- ZrHfS3Te (No. 156), under biaxial strain of -1% in the (0001) plane: rVV10 density of states N(E) averaged over approximately EF ± 0.2 eV 0.272 states/eV per atom, strain-induced change in total energy 1.729 meV per atom, average in-plane stress (σxx + σyy)/2 (tensile > 0) -1.109 GPa
- Cs3BrI2 (No. 164): N12 formation energy per atom -1.57 eV/atom
- Sc4N2O3 (No. 12): DFT (PBEsol) highest Γ-point phonon frequency of the simulation cell 759.1 cm^-1
- Ca2FeCo3Si2P2 (No. 5): PET-MAD-S 1.6 (machine-learned potential) V/N 14.2 A^3/atom
- Zn2Al (P-3m1): r2SCAN meta-GGA phonon-limited basal-plane resistivity at 300 K 4.817 μΩ·cm, ρc (phonon-limited, 300 K) 7.884 μΩ·cm, λe-ph 0.420, electron MFP at 300 K 15.45 nm
- YNbO4 (No. 13): HSE06 hybrid DFT formation energy per atom -3.31 eV/atom
- YAuSe2 (No. 166), with the lattice vectors of YAuS2: G0W0+BSE binding energy Eb of the lowest-energy direct exciton 0.258 eV, refractive index at 589 nm including excitonic effects 2.800
- TaTiFe4 (F-43m), on the lattice of HfTiFe4: AM05 magnetic moment 0.95 Bohr magnetons per atom
- Sr2TiAlO6 (Fm-3m): DFT-LDA V/N 10.9 A^3/atom
- K3RbF4 (No. 65): r2SCAN meta-GGA formation energy per atom -2.91 eV/atom
- MgPd5 (No. 65): TASK calculated band gap 0.00 eV
- La5YAu4Zn2 (No. 107): r2SCAN meta-GGA calculated band gap 0.00 eV
- SnZrCl6 (No. 148): AM05 formation energy per atom -1.44 eV/atom
- Mg2ZnBN3 (No. 194): HSE06 hybrid DFT calculated band gap 2.08 eV
- BaIr2Ni (No. 166): DFT (PBEsol) B0 110 GPa
- Sr4AuGa (No. 123): DFT (PBEsol) B0 22 GPa
- Te (P3121), +1.5% shear strain between [0001] and [1-100]: DFT-LDA calculated smallest direct gap 0.443 eV [experiment: unstrained Te (P3121): band gap 0.33 eV (0 K)]
- Hf2WGa3 (No. 166), with the lattice vectors of Hf2WAl3: mBEEF density of states N(E) averaged over approximately EF ± 0.2 eV 0.519 states/eV per atom
- NbNiPt (No. 15), under biaxial strain of +1.5% in the (001) plane: r²SCAN+SOC density of states N(E) averaged over approximately EF ± 0.2 eV 0.688 states/eV per atom
- MgHgS2 (I-42d): r2SCAN meta-GGA lowest optical-branch frequency at the BZ center (negative for an imaginary mode) 34.58 cm^-1, average ε∞ 5.507, orientationally averaged refractive index in the long-wavelength limit 2.347
- B3PAsSb (P3m1): DFT (PBEsol) elastic stiffness constant C13 42.14 GPa, elastic stiffness constant C33 327.6 GPa, elastic stiffness constant C44 104.1 GPa, VRH Poisson's ratio 0.163, empirically estimated Vickers hardness 17.40 GPa, polycrystalline longitudinal sound velocity 7.543 km s⁻¹
- HfZrPtSe6 (P3m1), +0.5% biaxial strain in the (0001) plane: DFT-LDA density of states N(E) averaged over approximately EF ± 0.2 eV 0.167 states/eV per atom, strain-induced change in total energy 0.509 meV per atom, average in-plane stress (σxx + σyy)/2 (tensile > 0) 0.777 GPa
- Hf2TaN2 (R3m): HSE06 hybrid DFT calculated band gap 0.00 eV
- MoCuNi2 (No. 119): r2SCAN meta-GGA electron-phonon resistivity at 300 K 37.0 μΩ·cm
- SrCaAuSb (No. 216): DFT (PBEsol) lowest optical-branch frequency at the BZ center (negative for an imaginary mode) 45.22 cm^-1
- body-centered cubic Rh: r²SCAN-L V/N 14.5 A^3/atom [experiment: Rh (Fm-3m): volume 13.75 Å³/atom (diffraction)]
- Fr2Mn2BrCl5 (Amm2), +1.6% uniaxial strain along [100]: r²SCAN+rVV10 (remark: not the ground state) V/N 29.7 A^3/atom
- La4RuIr (No. 65): r2SCAN meta-GGA cell parameter a 9.546 Å, cell parameter along the b axis 9.592 Å, unit cell dimension c 4.312 Å, calculated density 7.140 g/cm³, ⟨dNN⟩ 2.862 Å
- ZrVZn (No. 129), under an applied pressure of 2.5 GPa: SevenNet-0 (machine-learned potential) V/N 16.6 A^3/atom
- LuNbO4 (No. 36): r2SCAN meta-GGA reciprocal of the direction-averaged inverse hole effective mass 1.893 m0, highest Γ-point phonon frequency of the simulation cell 894.2 cm^-1
- SrCaHf2N4 (P4mm), +0.8% biaxial strain in the (001) plane: r2SCAN meta-GGA cell parameter a 4.017 Å, unit cell dimension c 8.096 Å, calculated density 6.873 g/cm³, ⟨dNN⟩ 2.131 Å, min. Hf–1NN distance 1.985 Å, d_max from Hf to its first coordination shell 2.156 Å
- Mg2CdZn2O5 (No. 166): PET-MAD-S 1.6 (machine-learned potential) V/N 10.2 A^3/atom